Crystal	Space group	System	expt.	Method	Remark	Result
Zr3SiP	Cmcm	-	-	HSE	-	heat of formation -1.08 eV atom⁻¹
potassium lithium hafnium sulfide K2Li2HfS4	C2/m	-	-	HSE	doubtful	average electron effective mass 0.53 m_e
FeNb2TeS5	Cm	-	-	DFT-LDA	-	magnetization M 0.23 μB/atom
hafnium sulfide HfS3	Cmcm	(010) biaxial strain, ε = +2%	HfS3 (monoclinic ZrSe3-type, P21/m): smallest direct gap = 2.3 eV (nanostructure, UV-vis-NIR absorption)	HSE06+D3	-	calculated direct gap Eg,dir 1.897 eV; energy relative to the unstrained structure 7.275 meV/atom; average in-plane stress (tensile positive) 2.856 GPa
Ti5Mo intermetallic	Amm2	-	-	GGA-PBEsol	-	cell volume per atom 16.2 Å^3/atom
CdPb3Se2Te2	R3m	-	-	PET-MAD-S 1.6 (machine-learned potential)	-	heat of formation -0.57 eV atom⁻¹
NbCo4Al3 intermetallic	I4/mmm	(001) biaxial strain, ε = +2%	-	GGA-PBEsol	-	cell volume per atom 12.3 Å^3/atom
Sc5PdGa4 intermetallic	P4/mmm	-	-	PET-OMat-S (machine-learned potential)	-	cell volume per atom 18.8 Å^3/atom
rubidium ruthenium fluoride Rb2RuF6	P-3m1	-	-	CHGNet 0.3.0 (machine-learned potential)	-	cell volume per atom 17.3 Å^3/atom
In2B2P3As	P3m1	-	-	HSE	without LO-TO splitting	maximum zone-center phonon frequency (no LO-TO splitting) 846 cm^-1
ScCu4Sn intermetallic	F-43m	-	-	HSE12	-	N(E) within ~0.2 eV of EF 0.502 states/eV per atom
TaNi7	P-6m2	-	-	GGA-PBEsol	-	N(E) within ~0.2 eV of EF 1.424 states/eV per atom; modulus of rigidity (Hill average) 89.53 GPa; E_Hill 238.5 GPa; elastic stiffness coefficient c11 368.4 GPa; elastic stiffness coefficient c12 186.1 GPa; elastic stiffness coefficient c13 150.9 GPa